Calculated properties

compound	symmetry	case	theory	result	observed
MgZn3O4	P63mc	temperature: 300	r2SCAN meta-GGA	lattice thermal conductivity along c at 300 K by the Boltzmann equation in r2SCAN 32.22 W/(m K)	-
Zn2Sb3As	P41	temperature: 300	r2SCAN meta-GGA	lattice thermal conductivity along c at 300 K by the Boltzmann equation in r2SCAN 4.75 W/(m K)	-
NbBO4	I41/amd	temperature: 300, grain: 20	r2SCAN meta-GGA	lattice thermal conductivity along c at 300 K by the Boltzmann equation in r2SCAN 46.24 W/(m K)	-
AgAuGa2Te4	I-4	temperature: 300	r2SCAN+rVV10	lattice thermal conductivity along c at 300 K by the Boltzmann equation in r2SCAN 0.50 W/(m K)	-
CaCd2Sb2	P-3m1	temperature: 300	r2SCAN+rVV10	lattice thermal conductivity along c at 300 K by the Boltzmann equation in r2SCAN 1.80 W/(m K)	thermal conductivity = 1.06 W/(m K) (295 K, less the electrons' part, measured total less a negligible Wiedemann-Franz part)
MgGa2GeN4	Pmn21	temperature: 300, grain: 20	r2SCAN meta-GGA	lattice thermal conductivity along c at 300 K by the Boltzmann equation in r2SCAN 97.84 W/(m K)	-
HfSeS2	P21/m	temperature: 300	r2SCAN+rVV10	lattice thermal conductivity along c at 300 K by the Boltzmann equation in r2SCAN 1.59 W/(m K)	-
AlAsO4	Cmmm	temperature: 300	r2SCAN meta-GGA	lattice thermal conductivity along c at 300 K by the Boltzmann equation in r2SCAN 68.95 W/(m K)	-
LiCu2VS4	P-42m	temperature: 300	r2SCAN meta-GGA	lattice thermal conductivity along c at 300 K by the Boltzmann equation in r2SCAN 3.87 W/(m K)	-
ZnGaSnAs3	C2221	temperature: 300	r2SCAN+rVV10	lattice thermal conductivity along c at 300 K by the Boltzmann equation in r2SCAN 20.53 W/(m K)	-
Cs4Si4Te3Se7	P213	temperature: 300	r2SCAN+rVV10	lattice thermal conductivity along c at 300 K by the Boltzmann equation in r2SCAN 0.19 W/(m K)	-
Ba3La(BO3)3	R-3	temperature: 300	r2SCAN meta-GGA	lattice thermal conductivity along c at 300 K by the Boltzmann equation in r2SCAN 0.94 W/(m K)	-
RbIn5Te8	I-4m2	temperature: 300	r2SCAN+rVV10	lattice thermal conductivity along c at 300 K by the Boltzmann equation in r2SCAN 0.37 W/(m K)	-
SiB4O8	C2	temperature: 300	r2SCAN meta-GGA	lattice thermal conductivity along c at 300 K by the Boltzmann equation in r2SCAN 44.50 W/(m K)	-
BaZn2N2	I41/amd	temperature: 300	r2SCAN meta-GGA	lattice thermal conductivity along c at 300 K by the Boltzmann equation in r2SCAN 2.07 W/(m K)	-
elpasolite Cs2NaYF6	Fm-3m	temperature: 300	r2SCAN meta-GGA	lattice thermal conductivity along c at 300 K by the Boltzmann equation in r2SCAN 1.00 W/(m K)	-
wurtzite ZnS	-	temperature: 300	r2SCAN meta-GGA	lattice thermal conductivity along c at 300 K by the Boltzmann equation in r2SCAN 37.71 W/(m K)	ZnS (sphalerite, F-43m): thermal conductivity = 26.6 W/(m K)
InSbTe	Pnma	temperature: 300	r2SCAN meta-GGA	lattice thermal conductivity along c at 300 K by the Boltzmann equation in r2SCAN 1.35 W/(m K)	-
AlSbO4	Cmmm	temperature: 300, grain: 20	r2SCAN meta-GGA	lattice thermal conductivity along c at 300 K by the Boltzmann equation in r2SCAN 58.38 W/(m K)	-
BaNiO3	P63cm	temperature: 300	r2SCAN meta-GGA	lattice thermal conductivity along c at 300 K by the Boltzmann equation in r2SCAN 37.59 W/(m K)	-
ZnBe4Te4S	R3m	temperature: 300	r2SCAN meta-GGA	lattice thermal conductivity along c at 300 K by the Boltzmann equation in r2SCAN 20.05 W/(m K)	-
Zn2W3O8	P63mc	temperature: 300	r2SCAN meta-GGA	lattice thermal conductivity along c at 300 K by the Boltzmann equation in r2SCAN 6.97 W/(m K)	-
Nd6WO12	R-3	temperature: 300	r2SCAN meta-GGA	lattice thermal conductivity along c at 300 K by the Boltzmann equation in r2SCAN 4.51 W/(m K)	-
RaPo	Fm-3m	temperature: 300	r2SCAN+rVV10	lattice thermal conductivity along c at 300 K by the Boltzmann equation in r2SCAN 5.97 W/(m K)	-
GaGe2Si4As	I-42m	temperature: 300	r2SCAN meta-GGA	lattice thermal conductivity along c at 300 K by the Boltzmann equation in r2SCAN 80.39 W/(m K); rise in the lattice thermal conductivity in r2SCAN at 300 K with one isotope of each element 22.2 %	-
Zn2AlTaN4	I-4	temperature: 300	r2SCAN meta-GGA	lattice thermal conductivity along c at 300 K by the Boltzmann equation in r2SCAN 47.80 W/(m K)	-
TiNb3O6	R-3	temperature: 300, grain: 50	r2SCAN meta-GGA	lattice thermal conductivity along c at 300 K by the Boltzmann equation in r2SCAN 13.04 W/(m K); share of the lattice thermal conductivity in r2SCAN at 300 K that is left in grains of 50 nm 37 %	-
MgZrN2	R-3m	temperature: 300	r2SCAN meta-GGA	lattice thermal conductivity along c at 300 K by the Boltzmann equation in r2SCAN 10.53 W/(m K); rise in the lattice thermal conductivity in r2SCAN at 300 K with one isotope of each element 3.3 %	-
CoBO3	R-3c	temperature: 300	r2SCAN meta-GGA	lattice thermal conductivity along c at 300 K by the Boltzmann equation in r2SCAN 64.57 W/(m K)	-
Be2PoTe	P-4m2	temperature: 300	r2SCAN+rVV10	lattice thermal conductivity along c at 300 K by the Boltzmann equation in r2SCAN 35.32 W/(m K)	-
CsCu3S2	P-3m1	temperature: 300	r2SCAN meta-GGA	lattice thermal conductivity along c at 300 K by the Boltzmann equation in r2SCAN 1.13 W/(m K)	-
Zr3Sn5O16	Cmmm	temperature: 300	r2SCAN meta-GGA	lattice thermal conductivity along c at 300 K by the Boltzmann equation in r2SCAN 36.47 W/(m K)	-